Compound, Symmetry, System, Method, Remark, Result, observed
ZrVW2, P4/mmm, -, optB88-vdW, -, electronic density of states near the Fermi level (within about 0.2 eV) 1.192 states/eV per atom; mean Fermi velocity ⟨vF⟩ 4.119 10⁵ m/s, -
ordered BaEuIn₀.₅Ga₁.₅Al₂, I4mm, -, HSE06 hybrid DFT, -, electronic density of states near the Fermi level (within about 0.4 eV) 0.239 states/eV per atom; spin polarization near the Fermi level 20.38 %; max. atomic spin moment ms 7.000 μB, -
VIr, P4/mmm, on the lattice of VNi, DFT-LDA, -, lowest optical phonon frequency at Γ (imaginary shown as negative) 254.8 cm⁻¹, -
CLa₄S₂Se, P2/m, -, r2SCAN meta-GGA, -, volume per atom 25.4 Å³ per atom, -
chalcopyrite silver indium sulfide, I4̄2d, applied [100]–[001] shear of +1.5%, HSE06 hybrid DFT, -, theoretical VBM–CBM gap 1.52 eV, "unstrained AgInS2 (chalcopyrite, I-42d): band gap 1.87 eV (direct)"
γ-potassium nitrate, -, "+1% biaxial strain parallel to (101̄0), zero out-of-plane strain", GGA-PBEsol, -, total energy per atom referenced to zero strain -0.069 meV atom⁻¹; mean biaxial stress (tension positive) 0.374 GPa, -
CaMg3H4P4, P2, -, GGA-PBEsol, without LO-TO splitting, highest phonon wavenumber at q = 0 (without LO–TO splitting) 2194 cm⁻¹, -
beta-magnesium silver antimonide, P4/nmm, +1.5% isotropic strain within the (100) plane, CHGNet 0.3.0 (machine-learned potential), -, volume per atom 23.0 Å³ per atom, unstrained MgAgSb (I-4c2): volume 22.27 Å³/atom (diffraction)
In2OTe2, I41md, -, HSE06 hybrid DFT, -, theoretical VBM–CBM gap 1.18 eV, -
EuLaPo₂, P4/mmm, applied [001]–[100] shear of +1.5%, PBEsol+SOC, -, total magnetic moment per atom 1.75 μB per atom, -
Rh2AuAl, P4/mmm, -, v2-sregTM, -, electronic density of states near the Fermi level (within about 0.2 eV) 0.948 states/eV per atom; mean Fermi velocity ⟨vF⟩ 2.988 10⁵ m/s, -
BGa₃N₂P₂, P4̄m2, -, MACE-MPA-0 (machine-learned potential), -, "elastic constant C44 66.68 GPa; Hill-averaged Poisson ratio 0.265; hardness (Vickers, empirical estimate) 7.812 GPa; longitudinal sound velocity vl (polycrystalline) 5.899 km/s; transverse wave speed cT in a polycrystalline solid 3.334 km/s; ΘD (elastic) 460.0 K", -
ZnSc2GeN4, I-4, -, PET-MAD-S 1.6 (machine-learned potential), -, volume per atom 12.8 Å³ per atom, -
La-Co-Pd compound LaCo₃Pd₂, Cmmm, "ε = -3% along [010], all other strain components zero", HISS, -, total magnetic moment per atom 0.95 μB per atom, -
CaPbTe2, P4/mmm, -, DFT-LDA, -, elastic constant C13 10.10 GPa; elastic constant C33 129.2 GPa; elastic constant C44 13.36 GPa; Hill-averaged Poisson ratio 0.272; longitudinal sound velocity vl (polycrystalline) 3.566 km/s; transverse wave speed cT in a polycrystalline solid 1.995 km/s, -
niobium pentoxide, C2/m, -, r2SCAN meta-GGA, doubtful: a label or description may not fit the structure that was computed, B0 63 GPa, -
ordered AgHg₂BSe₁.₅S₂.₅, P1, -, r2SCAN meta-GGA, -, conduction-band effective mass 0.10 mₑ, -
ScGa2AlN4, Pmm2, -, SevenNet-l3i5 (machine-learned potential), -, lowest optical phonon frequency at Γ (imaginary shown as negative) 130.9 cm⁻¹, -
Br₂ClCs₃I₃K₃, Cm, -, r2SCAN meta-GGA, -, E_form -1.98 eV per atom, -
rubidium barium antimonide (RbBaSb), F4̄3m, -, GGA-PBEsol, doubtful, "mean high-frequency relative permittivity 6.270; n_avg (long-wavelength limit, mean over directions) 2.504", -
lutetium silver sulfide (LuAgS₂), C2, -, PET-OMat-S+D3(BJ) (machine-learned potential), without LO-TO splitting, highest phonon wavenumber at q = 0 (without LO–TO splitting) 302 cm⁻¹, -
vanadium diphosphide, C2/m, -, PET-OMAD-S (machine-learned potential), without LO-TO splitting, highest phonon wavenumber at q = 0 (without LO–TO splitting) 447 cm⁻¹, -
Al2Ge2O7, C2/m, -, B3LYP+SOC, -, theoretical VBM–CBM gap 6.02 eV, -
Heusler Co2MnSb, Fm-3m, at 1.5 GPa, DFT-LDA, -, lowest optical phonon frequency at Γ (imaginary shown as negative) 194.6 cm⁻¹, -